{"formula": "Hf2CSe", "sg": "P63/mmc", "xc": "r²SCAN", "phonon-limited in-plane resistivity ρab at room temperature [μΩ·cm]": 13.04, "phonon contribution to the c-axis resistivity at room temperature [μΩ·cm]": 26.25, "electron-phonon coupling strength λ": 0.149, "electronic mean free path ℓ at room temperature [nm]": 21.88}
{"formula": "HfPdCoSi2", "sg": "I-4m2, #119", "xc": "r²SCAN", "phonon-limited in-plane resistivity ρab at room temperature [μΩ·cm]": 39.87, "phonon contribution to the c-axis resistivity at room temperature [μΩ·cm]": 12.14, "electron-phonon coupling strength λ": 0.352, "electronic mean free path ℓ at room temperature [nm]": 6.513}
{"formula": "TaPt", "sg": "P4/mmm, #123", "xc": "r²SCAN", "phonon-limited in-plane resistivity ρab at room temperature [μΩ·cm]": 10.14, "phonon contribution to the c-axis resistivity at room temperature [μΩ·cm]": 9.593, "electron-phonon coupling strength λ": 0.333, "electronic mean free path ℓ at room temperature [nm]": 10.11}
{"formula": "TiZr3Nb2N6", "sg": "P-6m2", "xc": "r²SCAN", "phonon-limited in-plane resistivity ρab at room temperature [μΩ·cm]": 96.00, "phonon contribution to the c-axis resistivity at room temperature [μΩ·cm]": 30.01, "electron-phonon coupling strength λ": 0.614, "electronic mean free path ℓ at room temperature [nm]": 3.138}
{"formula": "Ba2SrNa", "sg": "P4mm, #99", "xc": "r²SCAN", "remark": "doubtful", "phonon-limited in-plane resistivity ρab at room temperature [μΩ·cm]": 52.01, "phonon contribution to the c-axis resistivity at room temperature [μΩ·cm]": 104.4, "electron-phonon coupling strength λ": 0.270, "electronic mean free path ℓ at room temperature [nm]": 8.246}
{"formula": "Mo3TiC2Ge2", "sg": "P3m1, #156", "xc": "r²SCAN", "phonon-limited in-plane resistivity ρab at room temperature [μΩ·cm]": 36.04, "phonon contribution to the c-axis resistivity at room temperature [μΩ·cm]": 65.17, "electron-phonon coupling strength λ": 0.784, "electronic mean free path ℓ at room temperature [nm]": 3.258}
{"formula": "Mo4ZnSiC2", "sg": "P-6m2, #187", "xc": "r²SCAN", "phonon-limited in-plane resistivity ρab at room temperature [μΩ·cm]": 40.59, "phonon contribution to the c-axis resistivity at room temperature [μΩ·cm]": 450.7, "electron-phonon coupling strength λ": 1.223, "electronic mean free path ℓ at room temperature [nm]": 2.388}
{"formula": "TiZr2Si2", "sg": "P4/mbm", "case": "on the lattice of TiTa2Si2", "xc": "PBEsol", "phonon-limited in-plane resistivity ρab at room temperature [μΩ·cm]": 31.65, "phonon contribution to the c-axis resistivity at room temperature [μΩ·cm]": 27.68, "electron-phonon coupling strength λ": 0.398, "electronic mean free path ℓ at room temperature [nm]": 4.116}
{"formula": "Mg2Sn", "sg": "P63/mmc", "case": "on the lattice of Mg2Ga", "xc": "PBEsol", "phonon-limited in-plane resistivity ρab at room temperature [μΩ·cm]": 6.718, "phonon contribution to the c-axis resistivity at room temperature [μΩ·cm]": 7.576, "electron-phonon coupling strength λ": 0.422, "electronic mean free path ℓ at room temperature [nm]": 14.76}
{"formula": "V3W5", "sg": "P4/mmm, #123", "case": "on the lattice of Ta3W5", "xc": "r²SCAN", "phonon-limited in-plane resistivity ρab at room temperature [μΩ·cm]": 8.675, "phonon contribution to the c-axis resistivity at room temperature [μΩ·cm]": 12.68, "electron-phonon coupling strength λ": 0.299, "electronic mean free path ℓ at room temperature [nm]": 10.91}
{"formula": "trigonal barium disilicide", "case": "at 2 GPa", "xc": "PBEsol", "phonon-limited in-plane resistivity ρab at room temperature [μΩ·cm]": 21.21, "phonon contribution to the c-axis resistivity at room temperature [μΩ·cm]": 40.11, "electron-phonon coupling strength λ": 0.425, "electronic mean free path ℓ at room temperature [nm]": 7.856}
{"formula": "LaPd2Ag3", "sg": "P6/mmm", "xc": "r²SCAN", "phonon-limited in-plane resistivity ρab at room temperature [μΩ·cm]": 20.30, "phonon contribution to the c-axis resistivity at room temperature [μΩ·cm]": 8.718, "electron-phonon coupling strength λ": 0.167, "electronic mean free path ℓ at room temperature [nm]": 17.14}
{"formula": "PdCu", "sg": "P-6m2, #187", "xc": "PBEsol", "phonon-limited in-plane resistivity ρab at room temperature [μΩ·cm]": 2.936, "phonon contribution to the c-axis resistivity at room temperature [μΩ·cm]": 3.976, "electron-phonon coupling strength λ": 0.132, "electronic mean free path ℓ at room temperature [nm]": 25.93, "expt.": "PdCu (Pm-3m): resistivity 5.48 μΩ cm (polycrystal, 295 K, resistometry)"}
{"formula": "YNiCuSi2", "sg": "I-4m2", "xc": "r²SCAN", "phonon-limited in-plane resistivity ρab at room temperature [μΩ·cm]": 12.83, "phonon contribution to the c-axis resistivity at room temperature [μΩ·cm]": 7.861, "electron-phonon coupling strength λ": 0.280, "electronic mean free path ℓ at room temperature [nm]": 11.48}
{"formula": "Mg3Cu2In", "sg": "P4/mmm, #123", "case": "on the lattice of Mg3Pd2In", "xc": "PBEsol", "phonon-limited in-plane resistivity ρab at room temperature [μΩ·cm]": 5.604, "phonon contribution to the c-axis resistivity at room temperature [μΩ·cm]": 7.849, "electron-phonon coupling strength λ": 0.335, "electronic mean free path ℓ at room temperature [nm]": 16.25}
{"formula": "YTi3", "sg": "P6_3/mmc, #194", "case": "on the lattice of YZr3", "xc": "PBEsol", "phonon-limited in-plane resistivity ρab at room temperature [μΩ·cm]": 117.6, "phonon contribution to the c-axis resistivity at room temperature [μΩ·cm]": 187.8, "electron-phonon coupling strength λ": 0.731, "electronic mean free path ℓ at room temperature [nm]": 1.542}
{"formula": "Mg2YSnN", "sg": "P4/mmm, #123", "xc": "PBEsol", "remark": "doubtful", "phonon-limited in-plane resistivity ρab at room temperature [μΩ·cm]": 30.35, "phonon contribution to the c-axis resistivity at room temperature [μΩ·cm]": 105.0, "electron-phonon coupling strength λ": 0.095, "electronic mean free path ℓ at room temperature [nm]": 27.84}
{"formula": "Pd5InP", "sg": "P4/mmm, #123", "xc": "PBEsol", "phonon-limited in-plane resistivity ρab at room temperature [μΩ·cm]": 14.07, "phonon contribution to the c-axis resistivity at room temperature [μΩ·cm]": 8.384, "electron-phonon coupling strength λ": 0.113, "electronic mean free path ℓ at room temperature [nm]": 28.49}
{"formula": "V2TaIr", "sg": "P4_2/mmc, #131", "xc": "r²SCAN", "phonon-limited in-plane resistivity ρab at room temperature [μΩ·cm]": 23.37, "phonon contribution to the c-axis resistivity at room temperature [μΩ·cm]": 24.40, "electron-phonon coupling strength λ": 0.282, "electronic mean free path ℓ at room temperature [nm]": 6.728}
{"formula": "Mg4IrCu3", "sg": "P4/mmm, #123", "xc": "r²SCAN", "phonon-limited in-plane resistivity ρab at room temperature [μΩ·cm]": 8.132, "phonon contribution to the c-axis resistivity at room temperature [μΩ·cm]": 11.10, "electron-phonon coupling strength λ": 0.312, "electronic mean free path ℓ at room temperature [nm]": 12.79}
{"formula": "RhPd", "sg": "P3m1, #156", "xc": "PBEsol", "phonon-limited in-plane resistivity ρab at room temperature [μΩ·cm]": 10.82, "phonon contribution to the c-axis resistivity at room temperature [μΩ·cm]": 16.79, "electron-phonon coupling strength λ": 0.315, "electronic mean free path ℓ at room temperature [nm]": 5.735}
{"formula": "ZrAg5Ga", "sg": "P4/mmm, #123", "xc": "r²SCAN", "remark": "doubtful", "phonon-limited in-plane resistivity ρab at room temperature [μΩ·cm]": 56.79, "phonon contribution to the c-axis resistivity at room temperature [μΩ·cm]": 68.78, "electron-phonon coupling strength λ": 1.097, "electronic mean free path ℓ at room temperature [nm]": 2.154}
{"formula": "Cu3Ag", "sg": "I4/mmm", "xc": "r²SCAN", "phonon-limited in-plane resistivity ρab at room temperature [μΩ·cm]": 2.182, "phonon contribution to the c-axis resistivity at room temperature [μΩ·cm]": 2.087, "electron-phonon coupling strength λ": 0.153, "electronic mean free path ℓ at room temperature [nm]": 35.40}
{"formula": "Zr3IrCuNiAl3", "sg": "P-6", "xc": "r²SCAN", "phonon-limited in-plane resistivity ρab at room temperature [μΩ·cm]": 455.2, "phonon contribution to the c-axis resistivity at room temperature [μΩ·cm]": 16.97, "electron-phonon coupling strength λ": 0.325, "electronic mean free path ℓ at room temperature [nm]": 7.290}
{"formula": "CaVB4", "sg": "P6/mmm, #191", "xc": "r²SCAN", "phonon-limited in-plane resistivity ρab at room temperature [μΩ·cm]": 18.05, "phonon contribution to the c-axis resistivity at room temperature [μΩ·cm]": 46.85, "electron-phonon coupling strength λ": 0.444, "electronic mean free path ℓ at room temperature [nm]": 6.089}
{"formula": "LaAgAl6", "sg": "P4/mmm, #123", "case": "on the lattice of SrAgAl6", "xc": "PBEsol", "phonon-limited in-plane resistivity ρab at room temperature [μΩ·cm]": 30.68, "phonon contribution to the c-axis resistivity at room temperature [μΩ·cm]": 53.25, "electron-phonon coupling strength λ": 0.426, "electronic mean free path ℓ at room temperature [nm]": 7.048}
{"formula": "NbPt3", "sg": "P4/mmm, #123", "case": "on the lattice of MoPt3", "xc": "PBEsol", "phonon-limited in-plane resistivity ρab at room temperature [μΩ·cm]": 7.049, "phonon contribution to the c-axis resistivity at room temperature [μΩ·cm]": 19.43, "electron-phonon coupling strength λ": 0.429, "electronic mean free path ℓ at room temperature [nm]": 7.886}
{"formula": "Y6O", "sg": "P-31m, #162", "xc": "r²SCAN", "phonon-limited in-plane resistivity ρab at room temperature [μΩ·cm]": 145.0, "phonon contribution to the c-axis resistivity at room temperature [μΩ·cm]": 46.69, "electron-phonon coupling strength λ": 0.646, "electronic mean free path ℓ at room temperature [nm]": 1.885}
{"formula": "SrCuNiP2", "sg": "I-4m2, #119", "xc": "r²SCAN", "phonon-limited in-plane resistivity ρab at room temperature [μΩ·cm]": 22.48, "phonon contribution to the c-axis resistivity at room temperature [μΩ·cm]": 22.50, "electron-phonon coupling strength λ": 0.309, "electronic mean free path ℓ at room temperature [nm]": 8.734}
{"formula": "barium-I", "case": "+1.5% biaxial strain in the (001) plane", "xc": "r²SCAN", "phonon-limited in-plane resistivity ρab at room temperature [μΩ·cm]": 25.10, "phonon contribution to the c-axis resistivity at room temperature [μΩ·cm]": 26.02, "electron-phonon coupling strength λ": 0.216, "electronic mean free path ℓ at room temperature [nm]": 14.26, "expt.": "unstrained Ba (Im-3m): resistivity 36 μΩ cm (293 K), resistivity 35 μΩ cm"}
{"formula": "La2CdCuSi2", "sg": "P-6m2, #187", "xc": "PBEsol", "remark": "doubtful", "phonon-limited in-plane resistivity ρab at room temperature [μΩ·cm]": 170.2, "phonon contribution to the c-axis resistivity at room temperature [μΩ·cm]": 315.8, "electron-phonon coupling strength λ": 1.177, "electronic mean free path ℓ at room temperature [nm]": 1.173}
{"formula": "TaNbMo3", "sg": "R3m, #160", "xc": "r²SCAN", "phonon-limited in-plane resistivity ρab at room temperature [μΩ·cm]": 5.851, "phonon contribution to the c-axis resistivity at room temperature [μΩ·cm]": 7.114, "electron-phonon coupling strength λ": 0.244, "electronic mean free path ℓ at room temperature [nm]": 16.89}